Calculated properties

Hf2Ti3N5 [R-3m] by DFT (PBE) -> a 3.099 Å, c-axis length 37.73 Å, density 9.057 g/cm3, ⟨dNN⟩ 2.178 Å, minimum distance from Ti to its nearest neighbors 2.149 Å, maximum distance from Ti to its first-shell neighbors 2.173 Å
orthorhombic silicon diselenide [#72], +1.5% (001) biaxial strain by r²SCAN+D3(BJ) -> a 6.033 Å, cell length b 9.816 Å, c-axis length 5.836 Å, density 3.575 g/cm3, ⟨dNN⟩ 2.281 Å, minimum distance from Si to its nearest neighbors 2.281 Å; vs observed: SiSe2 (Ibam): a = 5.998 Å (structure determination, on the paper's own axes); unstrained SiSe2 (Ibam): density 3.65 g/cm³
Sc2O3 [C2/m], -3.6% uniaxial strain along [001] by r2SCAN meta-GGA -> a 12.04 Å, cell length b 3.189 Å, c-axis length 6.534 Å, density 3.857 g/cm3, ⟨dNN⟩ 2.032 Å, minimum distance from Sc to its nearest neighbors 2.008 Å; vs observed: unstrained Sc2O3 (Ia-3): density 3.86 g/cm³ (calculated theoretical (pore-free) density)
HfO8TiZr2 [#121] by DFT (PBEsol) -> a 5.016 Å, c-axis length 10.37 Å, density 6.838 g/cm3, ⟨dNN⟩ 1.977 Å
CoCuO8W2 [#15] by PBE+U -> a 9.388 Å, cell length b 11.66 Å, c-axis length 5.021 Å, β angle of the conventional unit cell 92.50 deg
Sn3HfF10 [Pmmm], at 6 GPa by DFT (PBE) -> a 3.707 Å, cell length b 6.646 Å, c-axis length 7.445 Å, density 6.561 g/cm3, ⟨dNN⟩ 2.294 Å, minimum distance from Hf to its nearest neighbors 2.058 Å
Cs2NO6P [#6], -1% (100) biaxial strain by DFT (PBEsol) -> a 5.138 Å, cell length b 5.943 Å, c-axis length 7.612 Å, density 3.043 g/cm3, ⟨dNN⟩ 1.701 Å, minimum distance from Cs to its nearest neighbors 2.991 Å
Al2In4P5Sb [#6], -1.5% strain applied along the [001] axis by DFT (PBEsol) -> a 7.198 Å, cell length b 4.138 Å, c-axis length 9.953 Å, density 4.424 g/cm3, ⟨dNN⟩ 2.458 Å, minimum distance from Sb to its nearest neighbors 2.613 Å